Simulation summary

formula	symmetry	system	method	remark	result	experiment
Al3GaO6	#148	(11-20)-oriented surface, 4.8 Å thick layer	DFT (PBEsol)	-	E_surf 1.38 J m⁻²	-
Sr2FeO4	I4/mmm	(001) surface, 12.4 Å film	PET-OMat-S (machine-learned potential)	-	E_surf 0.52 J m⁻²	-
SrNb3O6	R3m	Ba substituting for Sr, 1 in 7	vdW-DF-C09	doubtful: it includes the strain energy of another functional's geometry	substitution energy E_sub 0.17 eV	-
NiLaSi2	#63	(001)-oriented surface, 6.1 Å thick layer	r2SCAN meta-GGA	-	D(E) averaged from about 0.2 eV below to about 0.2 eV above EF 0.677 states/eV per atom	-
LuYCl6	#5	atomically thin sheet, 2 layers thick	PBE+D3(BJ)	-	cleaving energy 0.16 J m⁻²	-
W2As3	#12	-	DFT (PBE)	-	unit-cell edge length a 13.48 Å; unit-cell parameter b 3.308 Å; unit-cell parameter c 9.687 Å; conventional unit cell angle β 124.8 deg	a = 13.322, b = 3.277, c = 9.593 Å (295 K, powder XRD, on the paper's own axes)
Ge2SSe	#11	atomically thin sheet, 2 layers thick	HSE06@PBE	-	EA 3.23 eV	-
AgSr2O4	#139	(001)-oriented surface, 18.7 Å thick layer	DFT-LDA	-	work function φ 4.47 eV	-
CuPt-ordered In2SbAs	#160	(11-20)-oriented surface, 6.7 Å thick layer	HSE06 hybrid DFT	-	ionisation energy 5.07 eV	-
PtSnSe4	-	atomically thin sheet	DFT-LDA	-	EA 4.86 eV	-
LiNbO3-type TaLiO3	-	(11-20)-oriented surface, 7.7 Å thick layer	RPBE	-	calculated min. direct gap 3.120 eV	bulk TaLiO3 (R3c): smallest direct gap = 4.9 eV (298 K)
Hf2N2S	#194	-	revPBE	-	reciprocal of the direction-averaged inverse hole effective mass 0.423 mₑ	-
orthorhombic GeS	Pnma	sheet, 5 layers	vdW-DF-cx	-	calculated min. direct gap 1.377 eV	bulk GeS (Pnma): smallest direct gap = 1.7 eV (single crystal, 20 K, photoreflectance)
Mg4S2TeSe	Pm	-	DFT (PBEsol)	-	reciprocal of the direction-averaged inverse hole effective mass 0.555 mₑ	-
FeB-type TiSi	-	(001)-oriented surface, 7.4 Å thick layer	RPBE	-	work function φ 3.96 eV	-
Sn2GeSiN4	Pma2	-	SevenNet-0 (machine-learned potential)	-	G_VRH 44.59 GPa; E_VRH 114.7 GPa; highest zone-center phonon frequency of the computed cell 750.5 cm-1; νH 0.286; longitudinal sound velocity vl (polycrystalline) 5.008 km s⁻¹; polycrystalline transverse sound velocity 2.742 km s⁻¹	-